Calculated properties

r²SCAN run on L10 CoPt, -2.4% strain applied along the [110] axis finished: density of states within about 0.2 eV of the Fermi level = 0.769 states/eV per atom, mean Fermi velocity = 4.827 10⁵ m/s, spin polarisation near the Fermi level = -63.41 %, largest spin moment on one atom = 2.207 μB, energy relative to the unstrained cell = 2.256 meV/atom, uniaxial stress, positive in tension = -0.458 GPa; vs lab value: CoPt (P4/mmm): ordered moment 1.7 μB (for Co, on a powder)
WC run on Zr2S (space group P6_3/mmc) finished: density of states within about 0.2 eV of the Fermi level = 0.446 states/eV per atom
GGA-PBEsol run on Sc2N (space group P-3m1) finished: density of states within about 0.2 eV of the Fermi level = 0.954 states/eV per atom, mean Fermi velocity = 2.454 10⁵ m/s, shear modulus (Hill average) = 31.04 GPa, Young's modulus (Hill average) = 84.49 GPa, elastic constant C11 = 236.2 GPa, elastic constant C12 = 64.89 GPa
LAK run on AuCu (space group Pmmn) finished: density of states within about 0.2 eV of the Fermi level = 0.268 states/eV per atom, mean Fermi velocity = 10.12 10⁵ m/s
mBEEF run on Mg6CdZn (space group I4/mmm) finished: density of states within about 0.2 eV of the Fermi level = 0.364 states/eV per atom
GGA-PBEsol run on CsKHgF6 (space group P3m1), on the lattice of CsRbHgF6 (remark: doubtful: the average over energy may be far from the value at the Fermi level itself, and can even change the other way) finished: density of states within about 0.2 eV of the Fermi level = 1.014 states/eV per atom
r²SCAN run on V2MoRu (space group P4/mmm), on the lattice of Nb2MoRu finished: density of states within about 0.2 eV of the Fermi level = 0.531 states/eV per atom, mean Fermi velocity = 3.725 10⁵ m/s
MS2 run on Sn7C (space group Pmm2) finished: density of states within about 0.2 eV of the Fermi level = 0.183 states/eV per atom
LDA run on ZrSe (space group P4/nmm), same cell size and shape as ZrS finished: density of states within about 0.2 eV of the Fermi level = 0.632 states/eV per atom
rev-vdW-DF2 run on HfNb4 (space group C2/m) finished: density of states within about 0.2 eV of the Fermi level = 1.456 states/eV per atom
LDA run on In3NAs2 (space group P3m1), biaxially strained by -2% in the (10-10) plane finished: density of states within about 0.2 eV of the Fermi level = 0.115 states/eV per atom, energy relative to the unstrained cell = 6.682 meV/atom, mean in-plane stress, positive in tension = -2.331 GPa
r²SCAN run on ZrV4W (space group F-43m) finished: density of states within about 0.2 eV of the Fermi level = 1.477 states/eV per atom
LAK run on TaNi3 (space group Pm-3n) finished: density of states within about 0.2 eV of the Fermi level = 0.892 states/eV per atom
SCAN+rVV10 run on BaMgAl2Si (space group Imm2) finished: density of states within about 0.2 eV of the Fermi level = 0.259 states/eV per atom
r²SCAN run on HfZrS2Te2 (space group P-3m1), biaxially strained by +0.5% in the (0001) plane finished: density of states within about 0.2 eV of the Fermi level = 0.267 states/eV per atom
optB86b-vdW run on In3RhGa2 (space group Immm), same cell size and shape as Mg3RhGa2 finished: density of states within about 0.2 eV of the Fermi level = 0.463 states/eV per atom
HISS run on CaScTaAu2 (space group I-4m2) finished: density of states within about 0.2 eV of the Fermi level = 0.829 states/eV per atom
HSE run on NbPt (space group Amm2), +1% strain applied along the [001] axis finished: density of states within about 0.2 eV of the Fermi level = 0.580 states/eV per atom, energy relative to the unstrained cell = 1.111 meV/atom, uniaxial stress, positive in tension = 2.085 GPa
HSE12+SOC run on TaNb3C2As2 (space group P3m1) finished: density of states within about 0.2 eV of the Fermi level = 0.258 states/eV per atom
HSE run on WNb5 (space group C2/m) finished: density of states within about 0.2 eV of the Fermi level = 0.965 states/eV per atom
optB86b-vdW run on Sc3O (space group P6322) finished: density of states within about 0.2 eV of the Fermi level = 1.431 states/eV per atom
optB86b-vdW run on Ag2In2Se3S (space group Pm), -1% strain applied along the [010] axis finished: density of states within about 0.2 eV of the Fermi level = 0.060 states/eV per atom
N12 run on AgAl3 (space group C2/c) finished: density of states within about 0.2 eV of the Fermi level = 0.346 states/eV per atom
PBEsol+SOC run on LaSc2Ga2 (space group I4/mmm) finished: density of states within about 0.2 eV of the Fermi level = 0.892 states/eV per atom
optB88-vdW run on Ti2RuMoN4 (space group P-6m2), same cell size and shape as Ti2NbMoN4 finished: density of states within about 0.2 eV of the Fermi level = 0.587 states/eV per atom
rMS-RPBEl run on TaCu5 (space group P4/mmm) finished: density of states within about 0.2 eV of the Fermi level = 0.488 states/eV per atom
PBEsol+SOC run on SrCaCo4Ge4 (space group Cmmm) finished: density of states within about 0.2 eV of the Fermi level = 0.479 states/eV per atom
HSE run on RuCoNiAl3 (space group P4mm), biaxially strained by -2% in the (110) plane finished: density of states within about 0.2 eV of the Fermi level = 0.191 states/eV per atom, energy relative to the unstrained cell = 13.75 meV/atom, mean in-plane stress, positive in tension = -9.546 GPa
GGA-PBEsol run on Y3AsBi2 (space group P-3m1) finished: density of states within about 0.2 eV of the Fermi level = 0.194 states/eV per atom, shear modulus (Hill average) = 37.48 GPa, Young's modulus (Hill average) = 94.67 GPa, elastic constant C11 = 111.1 GPa, elastic constant C12 = 35.60 GPa, elastic constant C13 = 51.34 GPa
r2SCAN+SOC run on LaAg2Sn2 (space group I4/mmm) finished: density of states within about 0.2 eV of the Fermi level = 0.255 states/eV per atom
HSE run on AlB2-type hafnium diboride (space group P6/mmm), +3% strain applied along the [11-20] axis finished: density of states within about 0.2 eV of the Fermi level = 0.091 states/eV per atom, energy relative to the unstrained cell = 15.82 meV/atom, uniaxial stress, positive in tension = 16.81 GPa
GGA-PBEsol run on tricopper silicide (space group Pm-3m), same cell size and shape as Cu3Ge finished: density of states within about 0.2 eV of the Fermi level = 0.311 states/eV per atom, mean Fermi velocity = 9.411 10⁵ m/s